DFT results

[DFT-PBEsol] Li4PCl in R-3m, biaxially strained by +2% in the (0001) plane, cell otherwise fixed (remark: doubtful): directionally averaged hole effective mass (harmonic mean) = 0.474 m_e
[PET-MAD-S 1.6 (machine-learned potential)] YSc2In3N6 in P3m1, -1% isotropic strain within the (0001) plane: mean atomic volume = 12.3 Å^3/atom
[PBEsol+D3] alpha-LiAlO2 in R-3m, -1.2% isotropic strain within the (0001) plane: mean atomic volume = 7.8 Å^3/atom; vs experiment: unstrained LiAlO2 (P41212): volume 10.43 Å³/atom (345 K, diffraction)
[DFT-PBE] L10 TiAl, -1.2% isotropic strain within the (100) plane: mean atomic volume = 16.0 Å^3/atom
[DFT-PBEsol] TiGeO4 in Cmmm (remark: without LO-TO splitting): top zone-centre optical mode = 799 cm^-1
[DFT (r2SCAN)] ε-Ti2N in P42/mnm, -2.4% biaxial strain in the (001) plane: mean atomic volume = 11.9 Å^3/atom; vs experiment: unstrained Ti2N (P42/mnm): volume 12.37 Å³/atom (diffraction)
[DFT (r2SCAN)] RuNi3CuAl5 in P4mm: a = 2.947 Å, c = 14.18 Å, crystal density = 6.412 g/cm³, mean nearest-neighbour distance = 2.509 Å, minimum first-shell distance around Al = 2.486 Å, largest Al–ligand distance in the first coordination shell = 3.019 Å
[DFT-PBE] SbFeNi2O6 in R3: mean atomic volume = 10.4 Å^3/atom
[DFT-PBEsol] α-quartz SiO2 in P3_121: crystal density = 2.578 g/cm³, mean nearest-neighbour distance = 1.621 Å, a = 4.958 Å, c = 5.452 Å, Si-site bond length averaged over the 4 nearest neighbours = 1.623 Å; vs experiment: density 2.66 g/cm³ (quartz, amethyst variety), a = 4.91, c = 5.371 Å (α-quartz, polycrystal, natural mineral in ore, XRD Rietveld refinement)
[DFT-PBE] AgTlTe in Pnma, biaxially strained by +1.6% in the (001) plane, cell otherwise fixed: mean nearest-neighbour distance = 3.044 Å, minimum first-shell distance around Ag = 2.861 Å, largest Ag–ligand distance in the first coordination shell = 3.604 Å
[DFT-PBE] In2AlP2Sb in I-4m2, lattice parameters set to In2AlAs2Sb values: calculated band gap = 0.00 eV
[DFT (r2SCAN)] ScBP2 in P-3m1, at 7.5 gigapascals: DOS near EF (about ±0.2 eV) = 0.235 states/eV per atom